MgBeS2(110) surface (space group I-42d) | DFT (r2SCAN) | surface energy: 0.64 J/m²
BaCa2O3(10-12) surface (space group P-3m1) | DFT (r2SCAN) | surface energy: 0.50 J/m²
G-phase Mg6Ni16Ge7(111) surface, nonmagnetic calculation | DFT (r2SCAN) | surface energy: 1.59 J/m²
K3BiO3 (space group P2_13), gap: G0W0 | the Bethe-Salpeter equation (on r²SCAN's bands, from G0W0's gap) | calculated photon energy of the first bright exciton (counted from G0W0's gap): 4.26 eV
Sr3Nb2O7 (space group I4/mmm) | r²SCAN, harmonic | highest phonon at Γ without the LO shift by r2SCAN: 621 cm⁻¹ | most imaginary phonon (negative, or 0 if there is none) by r2SCAN: -58 cm⁻¹ | lowest optical phonon at Γ (negative if imaginary) by r2SCAN: 77 cm⁻¹ | top of the phonon spectrum by r2SCAN: 749 cm⁻¹ | lowest phonon among the waves that double the cell (negative if imaginary) by r2SCAN: -58 cm⁻¹
hafnon (hafnium silicate) | fully quasi-harmonic phonons in HSE06 (with r²SCAN's k-mesh correction) | mean linear thermal expansion at 300 K in the full quasi-harmonic approximation by HSE06: 2.9 10⁻⁶/K [measured: linear thermal expansion coefficient 3.6 10⁻⁶/K (298 to 1573 K, XRD)]
Ga2Ge2Se5 (space group Pna2_1) | hybrid DFT (HSE06) | calculated band gap: 2.29 eV
BaZnSbF (space group P4/nmm) | hybrid DFT (HSE06) | calculated least direct gap: 0.11 eV
SrRuO4 (space group I4_1/a) | DFT (r2SCAN) | net magnetic moment: 0.00 μB per atom
dititanium nitride (space group P4/nmm), spin-orbit: if heavy | anisotropic Eliashberg theory in r²SCAN | superconducting temperature by anisotropic Eliashberg theory in r2SCAN, with any correction for spin-orbit coupling: 2.2 K
Sr2CaAlO4F (space group Fmmm) | DFT (r2SCAN) | calculated band gap: 5.25 eV
Zr2GaC (space group P63/mmc) | DFT (r2SCAN) | net magnetic moment: 0.00 μB per atom
Mg4ZnSe5 (space group R3m) | r²SCAN+rVV10 | lattice thermal conductivity along a at 300 K by the Boltzmann equation in r2SCAN: 15.06 W/(m K) | lattice thermal conductivity along b at 300 K by the Boltzmann equation in r2SCAN: 15.06 W/(m K) | lattice thermal conductivity along c at 300 K by the Boltzmann equation in r2SCAN: 10.75 W/(m K) | free path beyond which half of the heat is carried at 300 K by the Boltzmann equation in r2SCAN: 69.5 nm | mean lattice thermal conductivity with one isotope of each element at 300 K by the Boltzmann equation in r2SCAN: 14.57 W/(m K) | share of the heat-carrying phonons' scattering that is by four-phonon collisions at 300 K by the Boltzmann equation in r2SCAN: 16.3 %
Hf2CN (space group R-3m) | DFT (r2SCAN) | phonon-limited resistivity at 300 K along the best direction in r2SCAN: 10.61 μΩ cm
Ti5Al2CN2 (space group R3m), temperature: 300 | Boltzmann equation in r²SCAN (remark: without scattering by electrons; metallic, and in good metals electrons carry most of the heat; the lattice part leaves out scattering by electrons, so may be too high) | mean lattice thermal conductivity in r2SCAN at 300 K: 30.81 W/(m K) | lattice thermal conductivity in its worst direction at 300 K by the Boltzmann equation in r2SCAN: 15.05 W/(m K) | ratio of the best direction's lattice thermal conductivity to the worst's at 300 K by the Boltzmann equation in r2SCAN: 2.57
MgAg5Au4 (space group P-1) | DFT (r2SCAN) | net magnetic moment: 0.00 μB per atom